First-principles data

V2O5 in P-1 / HSE06 (remark: doubtful: it relaxed to a cell whose proportions differ from the given one's by over 8%) / computed band-gap energy: 3.57 eV; vs measured: V2O5 (phase not stated): optical gap 2.2 eV (undoped)
BaMoO4 (barium molybdate(VI)) in P21/m, no. 11 / HSE06 / volume: 17.7 Å³/atom; vs measured: BaMoO4 (I41/a): volume 16.67 Å³/atom (298 K, diffraction)
Au6Sn2Bi3Sb in Amm2, no. 38 / PET-OMAD-S (machine-learned potential) / highest Gamma-point phonon wavenumber of the calculated cell: 128.2 cm^-1 / alloy formation enthalpy from the I4/mmm parent compounds Au3SnSb2 and Au3SnBi2: 1.186 meV per atom
SrSeO3 (strontium selenite) in P21/m, no. 11, (100) slab, film thickness 8.4 Å / MACE-MPA-0 (machine-learned potential) / specific surface energy: 0.62 J/m^2